With r2SCAN, we obtain for tetragonal LuPuO4 (space group I4_1/amd, tetragonal) a calculated band gap of 0.6 eV.
With r²SCAN+rVV10, we obtain for cubic ScTe2 (space group Pa-3, cubic) a calculated band gap of 0.0 eV.
With HSE06, we obtain for tetragonal CuZn2AlSe4 (space group I-42m, tetragonal) a calculated band gap of 2.3 eV.
In the lab, CuScS2 (P3m1) shows a band gap of 2.05 eV (powder, diffuse reflection spectroscopy). Calculations on trigonal CuScS2 (space group P3m1, trigonal) with DD-r²SCANH with spin-orbit coupling yield a calculated band gap of 1.8 eV.
Calculations on rhombohedral LiZn2Ta2F15 (space group R-3c, rhombohedral) with HSE06 yield a calculated band gap of 6.2 eV.
Calculations on BaSrC3 (space group C2/m) with r2SCAN yield a calculated band gap of 0.5 eV.
With DD-RSH-CAM with spin-orbit coupling, we obtain for Ag3SbS4 (space group C2) a calculated band gap of 1.6 eV.
Calculations on Si(SO4)2 (space group Pnnm) with HSE06 yield a calculated band gap of 6.3 eV.
With HSE06, we obtain for Sb16Se21S3 (space group P-1) a calculated band gap of 1.5 eV.
With HSEsol, we obtain for triclinic Ag16PbMg7Ge8Se32 (space group P1, triclinic) a calculated band gap of 1.1 eV.
In experiments on AlP (F-43m), the band gap is 2.5 eV (0 K). Calculations on monoclinic aluminum phosphide (space group P2/m, monoclinic) with an optimally tuned hybrid yield a calculated band gap of 2.3 eV.
With r2SCAN, we obtain for orthorhombic CsZr4Ga2Sb2 (space group Cmmm, orthorhombic) a calculated band gap of 0.0 eV.
With r²SCAN+rVV10, we obtain for tetragonal KSiB5 (space group P4mm, tetragonal) a calculated band gap of 0.3 eV.
Calculations on monoclinic KLiGe2O5 (space group P2_1/c, monoclinic) with HSE06 yield a calculated band gap of 5.1 eV.
Calculations on NaGaSi2O6 (space group Pbcn) with HSE06 yield a calculated band gap of 6.3 eV.
With HSE06, we obtain for tetragonal BaCu2O2 (space group I4_1/amd, tetragonal) a calculated band gap of 2.6 eV.
Calculations on marcasite-type osmium ditelluride with rev-vdW-DF2 yield a calculated band gap of 0.5 eV.
Calculations on orthorhombic BaMg2N2 (space group Pnma, orthorhombic) with HSE06 yield a calculated band gap of 2.9 eV.
With evGW0, we obtain for rhombohedral zinc orthoborate (space group R3c, rhombohedral) a calculated band gap of 6.0 eV.
Calculations on Ni3Sn2Sb (space group P6/mmm) with r2SCAN yield a calculated band gap of 0.0 eV.
In experiments on V2O5 (orthorhombic, Pmmn), the optical gap is 2.2 eV (single crystal, optical absorption edge). With HSE06, we obtain for tetragonal vanadium pentoxide (space group P4_2/m, tetragonal) a calculated band gap of 2.8 eV.
With DD-RSH-CAM with spin-orbit coupling, we obtain for NaGaSe2 (space group I-42d) a calculated band gap of 3.6 eV.
With HSE06, we obtain for rhombohedral NaCaBiWO6 (space group R3, rhombohedral) a calculated band gap of 3.8 eV.
With HSE06+D3, we obtain for Sr2SnS3 (space group P21/m) a calculated band gap of 0.7 eV.
With HSE06, we obtain for trigonal LiGe10MoTe8Se4 (space group P3m1, trigonal) a calculated band gap of 0.6 eV.
Calculations on Fe13O20 (space group I41/a) with r²SCAN+U yield a calculated band gap of 0.0 eV.
Calculations on triclinic SrAlSi5O2N7 (space group P1, triclinic) with r2SCAN yield a calculated band gap of 4.0 eV.
With r²SCAN+rVV10, we obtain for monoclinic AgW2S4I (space group P2/c, monoclinic) a calculated band gap of 1.4 eV.
With r2SCAN, we obtain for orthorhombic CuGa2PN4 (space group Pmn2_1, orthorhombic) a calculated band gap of 1.6 eV.
Calculations on monoclinic Cd23PtSe24 (space group C2/m, monoclinic) (NM calculation) with HSE06 yield a calculated band gap of 1.0 eV.
With HSE06, we obtain for monoclinic Sn9O14 (space group P2/c, monoclinic) a calculated band gap of 0.9 eV.
Calculations on clinopyroxene NaMnGe2O6 with HSE06 yield a calculated band gap of 2.8 eV.